[r²SCAN+rVV10] monoclinic Al2NbVTe6 (C2/m): cell volume per atom = 28.7 Å^3/atom
[r2SCAN] Zr2Nb5WFe11 (P-6m2): cell volume per atom = 14.5 Å^3/atom
[r2SCAN] hexagonal Ru4B (P-6m2): cell volume per atom = 12.2 Å^3/atom
[r2SCAN] Mn4CoIr3 (P63/mmc): cell volume per atom = 13.5 Å^3/atom
[r²SCAN+rVV10] monoclinic Fe3As4 (C2/m): cell volume per atom = 14.6 Å^3/atom
[r²SCAN+U] rhombohedral SrLaMnRhO6 (R3): cell volume per atom = 11.8 Å^3/atom
[r²SCAN+rVV10] 2H-carborundum: cell volume per atom = 10.3 Å^3/atom [experimental value: volume = 10.34 Å³/atom (diffraction)]
[r²SCAN+rVV10] tetragonal SnSF2 (I-4m2): cell volume per atom = 18.4 Å^3/atom
[r²SCAN+rVV10] triclinic Au2O3Se3S (P1): cell volume per atom = 19.6 Å^3/atom
[r2SCAN] SrMg2RuH8 (P-3m1): cell volume per atom = 10.2 Å^3/atom
[r2SCAN] tetragonal ZnHfF6 (I4/m), without spin polarization: cell volume per atom = 15.7 Å^3/atom
[r2SCAN] monoclinic MgFe7V4O16 (P2/m): cell volume per atom = 10.5 Å^3/atom
[r²SCAN+U] orthorhombic Fe2AlVO6 (Pna2_1): cell volume per atom = 10.3 Å^3/atom
[r2SCAN] tetragonal ordered Ba0.5Sr0.5PbCd2O4 (I4/mmm): cell volume per atom = 15.8 Å^3/atom
[r2SCAN] orthorhombic FeCo2Pt3 (Cmmm): cell volume per atom = 13.6 Å^3/atom
[r2SCAN] hexagonal Co6Pd3C (P6_3/mmc): cell volume per atom = 12.2 Å^3/atom